Computed values

rhombohedral Eu2InAl3 intermetallic [R-3m] by DFT (LDA) (remark: doubtful) => density of states within about 0.2 eV of the Fermi energy 1.069 states/eV per atom, spin polarisation near the Fermi level 54.95 %
orthorhombic Al3As2GaSb2 [Cmm2], +1.2% biaxial strain in the (001) plane by SCAN => conduction-band effective mass 0.13 m₀
trigonal tungsten molybdenum telluride (WMoTe4) [P-3m1], +2% biaxial strain in the (0001) plane, other dimensions held by rev-vdW-DF2 => hole conductivity effective mass (directional harmonic mean) 1.342 m₀, E_strained − E_unstrained 9.380 meV/atom, average in-plane stress (tensile positive) 2.915 GPa
rutile O2Ti [P42/mnm], -0.75% biaxial strain in the (001) plane by GFN1-xTB (tight binding) => cell volume per atom 9.2 Å^3/atom [measured: unstrained O2Ti (P42/mnm): volume = 10.41 Å³/atom (diffraction)]
trigonal MoS4Se2W2 [P3m1], -2% uniaxial strain along [0001] by PBE+D3(BJ) => length of lattice vector a 3.202 Å, cell parameter along the c axis 18.05 Å, calculated density 7.771 g/cm3, average nearest-neighbour interatomic distance 2.434 Å, shortest Se–neighbor distance in the first coordination shell 2.525 Å, maximum first-shell Se–neighbour separation r_max 2.527 Å
monoclinic O2Zr [P21/c], -0.75% uniaxial strain along [010] by DFT-PBEsol (remark: doubtful) => hole conductivity effective mass (directional harmonic mean) 2.505 m₀
orthorhombic hafnium tungsten nitride (HfWN) [Cmmm] by MACE-MPA-0 (machine-learned potential) (remark: without LO-TO splitting) => highest optical phonon frequency at Γ 468 cm⁻¹
trigonal silver gold iodide (Ag3AuI4) [P3m1], -1.5% biaxial strain in the (0001) plane by GFN1-xTB (tight binding) (remark: doubtful: it relaxed to a cell whose proportions differ from the given one's by over 8%) => cell volume per atom 32.8 Å^3/atom
monoclinic hafnium tin oxide (HfSn3O8) [Pm], +0.8% uniaxial strain along [100] by DFT-PBE => E_strained − E_unstrained 0.038 meV/atom, applied uniaxial stress (σ > 0 for tension) 0.082 GPa
zincblende AlP [F-43m] by DFT-PBE => cell volume per atom 20.9 Å^3/atom
alpha-F2Pb, +1% biaxial strain in the (010) plane by DFT-PBEsol => length of lattice vector a 6.472 Å, length of lattice vector b 3.833 Å, cell parameter along the c axis 7.740 Å, calculated density 8.482 g/cm3, average nearest-neighbour interatomic distance 2.423 Å, shortest Pb–neighbor distance in the first coordination shell 2.410 Å [measured: F2Pb (Pnma): a = 6.427, b = 3.891, c = 7.636 Å (diffraction, on the paper's own axes); unstrained F2Pb (α, orthorhombic, Pnma): density = 8.24 g/cm³]
Ti2VCN2 [P-3m1] by PET-MAD-S 1.6 (machine-learned potential) => cell volume per atom 9.4 Å^3/atom
rhombohedral indium gallium telluride (InGaTe2) [R3m] by PBEsol+D3(BJ) => theoretical Eg 0.00 eV
cubic ReAg intermetallic [Pm-3m] by DFT-PBE (remark: doubtful: the cell is unstable against strain in DFT) => elastic stiffness constant C11 140.8 GPa, elastic stiffness constant C12 259.1 GPa, elastic stiffness constant C44 181.4 GPa
cubic europium iron oxide (Eu3FeO) [Pm-3m], on the lattice of Eu3GaO by DFT-PBE => maximum local spin moment 6.522 μB
orthorhombic strontium palladium oxide (Sr2PdO3) [Immm], +1.5% biaxial strain in the (100) plane by DFT (r2SCAN) => lowest zone-center optical phonon frequency (negative if imaginary) -51.82 cm⁻¹
altaite (PbTe), +2% biaxial strain in the (001) plane, other dimensions held by SevenNet-0 (machine-learned potential) => E_strained − E_unstrained 8.800 meV/atom, average in-plane stress (tensile positive) 1.900 GPa
willemite-II N4Si3 [I-43d], +2% uniaxial strain along [111], other dimensions held by DFT-PBEsol => E_strained − E_unstrained 6.275 meV/atom, applied uniaxial stress (σ > 0 for tension) 10.31 GPa
monoclinic AsLi2S4Sc [C2/m] by DFT (LDA) (remark: doubtful: it includes the strain energy of another functional's geometry) => E_form -1.32 eV atom⁻¹
rhombohedral PdAu intermetallic [R-3m], +0.8% biaxial strain in the (0001) plane by DFT (r2SCAN) => cell volume per atom 16.4 Å^3/atom
orthorhombic strontium lead copper oxide (SrPbCuO3) [Imm2], at 2.5 GPa by DFT-PBEsol => density of states within about 0.2 eV of the Fermi energy 0.125 states/eV per atom
monoclinic SiSn [C2/c], -0.5% biaxial strain in the (001) plane by DFT-PBE (remark: without LO-TO splitting) => highest optical phonon frequency at Γ 460 cm⁻¹
trigonal CoNiSn intermetallic [P3m1] by DFT-PBE (remark: doubtful) => E_form 0.07 eV atom⁻¹
NaCl-type BTi by DFT-PBEsol => B0 184 GPa
tetragonal Ge2SiSn [I-42d], -2% biaxial strain in the (001) plane by DFT-PBEsol => ε⊥ (normal to the (001) plane) 1.690 %
trigonal CHfN2Zr2 [P3m1] by vdW-DF-cx => density of states within about 0.2 eV of the Fermi energy 0.281 states/eV per atom
tetragonal cadmium tin selenide (CdSnSe2) [P4mm] by DFT (LDA) (remark: doubtful: it includes the strain energy of another functional's geometry) => E_form -0.17 eV atom⁻¹
wurtzite BN, -1.5% uniaxial strain along [0001] by PBEsol+D3(BJ) => conduction-band effective mass 0.40 m₀
cubic Li2LaAl intermetallic [Fm-3m] by DFT-PBE => calculated density 3.506 g/cm3, average nearest-neighbour interatomic distance 3.024 Å, length of lattice vector a 6.983 Å, average Al-site bond length (8 nearest neighbors) 3.024 Å
PdTaNbS6, sheet, +6% uniaxial strain along a shortest lattice vector, other dimensions held by DFT-PBE => density of states within about 0.2 eV of the Fermi energy 0.083 states/eV per atom, E_strained − E_unstrained 34.82 meV/atom, σ2D (uniaxial, tensile positive) 5.453 N/m
cubic GeSn3Te4 [Pm-3m] by DFT-PBE => cell volume per atom 31.6 Å^3/atom
tetragonal copper aluminum gallium sulfide (Cu2AlGaS4) [I-4] by SevenNet-l3i5 (machine-learned potential) => E_form -0.71 eV atom⁻¹